Calculated properties

Formula & Symmetry & observed & Method & Remark & Result \\
\hline
InGa$_{2}$AlO$_{6}$ & R3, #146 & - & DFT-PBEsol & - & shear modulus (Hill average) 89.58 GPa; Young's modulus (Hill average) 234.5 GPa; elastic constant C11 363.0 GPa; elastic constant C12 167.0 GPa; elastic constant C13 120.6 GPa \\
FeCoPt3Ni3 & Pmm2 & - & PET-OMat-S (machine-learned potential) & - & shear modulus (Hill average) 94.51 GPa; Young's modulus (Hill average) 232.4 GPa \\
BaSrZrTiO$_{6}$ & Pmm2, #25 & - & SevenNet-l3i5 (machine-learned potential) & - & shear modulus (Hill average) 71.72 GPa; Young's modulus (Hill average) 181.7 GPa; Poisson's ratio (Hill average) 0.267; longitudinal speed of sound in a polycrystal 6.447 km/s; transverse speed of sound in a polycrystal 3.636 km/s; elastic Debye temperature 498.7 K \\
LaLuAl$_{2}$O$_{6}$ & P2$_{1}$/c, #14 & - & SevenNet-l3i5 (machine-learned potential) & - & shear modulus (Hill average) 53.93 GPa; Young's modulus (Hill average) 140.0 GPa; Poisson's ratio (Hill average) 0.298; longitudinal speed of sound in a polycrystal 5.618 km/s; transverse speed of sound in a polycrystal 3.013 km/s; elastic Debye temperature 426.4 K \\
wurtzite aluminum antimonide & P6$_{3}$mc, #186 & AlSb (F-43m): shear modulus 31.9 GPa, Young's modulus 83 GPa (polycrystal, 298 K) & SCAN & - & shear modulus (Hill average) 31.88 GPa; Young's modulus (Hill average) 80.43 GPa; elastic constant C11 103.2 GPa; elastic constant C12 37.59 GPa; elastic constant C13 26.26 GPa \\
anti-Ruddlesden–Popper Ba$_{4}$As$_{2}$O & I4/mmm, #139 & - & DFT-PBEsol & - & shear modulus (Hill average) 23.20 GPa; Young's modulus (Hill average) 59.01 GPa; elastic constant C11 91.42 GPa; elastic constant C12 17.97 GPa; elastic constant C13 22.90 GPa \\
Au$_{4}$PbBi & F$\bar{4}$3m, #216 & - & MACE-MPA-0 (machine-learned potential) & - & shear modulus (Hill average) 13.76 GPa; Young's modulus (Hill average) 39.06 GPa; elastic constant C11 92.60 GPa; elastic constant C12 74.50 GPa; elastic constant C44 18.23 GPa; Poisson's ratio (Hill average) 0.419 \\
PdNi$_{3}$SiGe$_{3}$ & Pm, #6 & - & MACE-MPA-0 (machine-learned potential) & - & shear modulus (Hill average) 53.72 GPa; Young's modulus (Hill average) 141.6 GPa \\
MgInS$_{2}$I & P2/m, #10 & - & PET-MAD-S 1.6 (machine-learned potential) & - & shear modulus (Hill average) 13.29 GPa; Young's modulus (Hill average) 35.23 GPa \\
Zn$_{5}$S$_{2}$Se$_{2}$Te & R3m, #160 & - & Stillinger-Weber (force field) & - & shear modulus (Hill average) 35.12 GPa; Young's modulus (Hill average) 93.00 GPa; elastic constant C11 152.8 GPa; elastic constant C12 74.78 GPa; elastic constant C13 55.95 GPa; elastic constant C33 123.7 GPa \\
CdHg$_{4}$Te$_{5}$ & I$\bar{4}$m2, #119 & Hg0.8Cd0.2Te (alloy, F-43m): Young's modulus 48.1 GPa (single crystal, (111) face, Bridgman-grown) & SevenNet-0+D3(BJ) (machine-learned potential) & - & shear modulus (Hill average) 7.15 GPa; Young's modulus (Hill average) 20.25 GPa; elastic constant C11 52.04 GPa; elastic constant C12 30.14 GPa; elastic constant C13 37.24 GPa; elastic constant C33 44.88 GPa \\
Y$_{3}$Ag$_{2}$HgMg$_{3}$ & Amm2, #38 & - & PET-OMAD-S (machine-learned potential) & - & shear modulus (Hill average) 19.66 GPa; Young's modulus (Hill average) 52.64 GPa; Poisson's ratio (Hill average) 0.339; longitudinal speed of sound in a polycrystal 3.631 km/s; transverse speed of sound in a polycrystal 1.794 km/s; elastic Debye temperature 211.3 K \\
TiCoCuAl & Pmmm, #47 & - & MACE-MPA-0 (machine-learned potential) & - & shear modulus (Hill average) 56.58 GPa; Young's modulus (Hill average) 150.7 GPa; Poisson's ratio (Hill average) 0.331; longitudinal speed of sound in a polycrystal 5.967 km/s; transverse speed of sound in a polycrystal 2.997 km/s; elastic Debye temperature 425.5 K \\
Zn6S3SeTe2 & P3m1 & - & PET-OMat-S (machine-learned potential) & - & shear modulus (Hill average) 26.39 GPa; Young's modulus (Hill average) 68.09 GPa; elastic constant C11 89.98 GPa; elastic constant C12 38.06 GPa; elastic constant C13 30.82 GPa; elastic constant C33 107.7 GPa \\
TiNbN$_{2}$ & P$\bar{6}$m2, #187 & - & PET-OMAD-S (machine-learned potential) & - & shear modulus (Hill average) 170.9 GPa; Young's modulus (Hill average) 424.9 GPa; elastic constant C11 504.6 GPa; elastic constant C12 135.2 GPa; elastic constant C13 141.3 GPa; elastic constant C33 649.9 GPa \\
YGaAl$_{2}$N$_{4}$ & P3m1, #156 & - & PET-OMat-S (machine-learned potential) & doubtful: the cell is unstable against strain in DFT & shear modulus (Hill average) 75.66 GPa; Young's modulus (Hill average) 193.7 GPa; elastic constant C11 262.6 GPa; elastic constant C12 83.15 GPa; elastic constant C13 80.27 GPa; elastic constant C33 310.4 GPa \\
Ca8ZnCdO10 & R-3m & - & MACE-MPA-0 (machine-learned potential) & - & shear modulus (Hill average) 55.10 GPa; Young's modulus (Hill average) 141.8 GPa; elastic constant C11 186.9 GPa; elastic constant C12 81.06 GPa; elastic constant C13 61.64 GPa; elastic constant C33 214.5 GPa \\
AgCu$_{2}$Co$_{2}$ & R3m, #160 & - & EAM (force field) & - & shear modulus (Hill average) 39.48 GPa; Young's modulus (Hill average) 107.7 GPa; elastic constant C11 196.9 GPa; elastic constant C12 103.0 GPa; elastic constant C13 89.00 GPa; elastic constant C33 235.9 GPa \\
AgGaCl$_{4}$ (silver tetrachlorogallate) & C2/m, #12 & - & MACE-MPA-0+D3(BJ) (machine-learned potential) & - & shear modulus (Hill average) 8.15 GPa; Young's modulus (Hill average) 21.31 GPa; Poisson's ratio (Hill average) 0.308 \\
Ga$_{2}$TeSe & P$\bar{6}$m2, #187 & - & PBE+D3(BJ) & - & shear modulus (Hill average) 17.78 GPa; Young's modulus (Hill average) 44.38 GPa; elastic constant C11 80.71 GPa; elastic constant C12 21.22 GPa; elastic constant C13 10.91 GPa \\
Al$_{2}$NP & R3m, #160 & - & DFT-PBEsol & - & shear modulus (Hill average) 45.26 GPa; Young's modulus (Hill average) 119.6 GPa; elastic constant C11 164.1 GPa; elastic constant C12 71.84 GPa; elastic constant C13 73.58 GPa; elastic constant C33 253.4 GPa \\
Ca$_{2}$TiGeO$_{6}$ & P4/mmm, #123 & - & CHGNet 0.3.0 (machine-learned potential) & - & shear modulus (Hill average) 96.76 GPa; Young's modulus (Hill average) 247.4 GPa; elastic constant C11 324.1 GPa; elastic constant C12 123.8 GPa; elastic constant C13 119.3 GPa; elastic constant C33 304.7 GPa \\
CdFe$_{2}$O$_{4}$ (cadmium ferrite) & I4$_{1}$/amd, #141 & - & PET-OMat-S (machine-learned potential) & doubtful & shear modulus (Hill average) 47.99 GPa; Young's modulus (Hill average) 130.0 GPa; Poisson's ratio (Hill average) 0.354; longitudinal speed of sound in a polycrystal 6.186 km/s; transverse speed of sound in a polycrystal 2.940 km/s; elastic Debye temperature 426.4 K \\
Ga5PAs3Sb & Cm & - & PET-MAD-S 1.6 (machine-learned potential) & - & shear modulus (Hill average) 40.30 GPa; Young's modulus (Hill average) 99.46 GPa; Poisson's ratio (Hill average) 0.234; Vickers hardness (empirical estimate) 6.086 GPa; longitudinal speed of sound in a polycrystal 4.743 km/s; transverse speed of sound in a polycrystal 2.795 km/s \\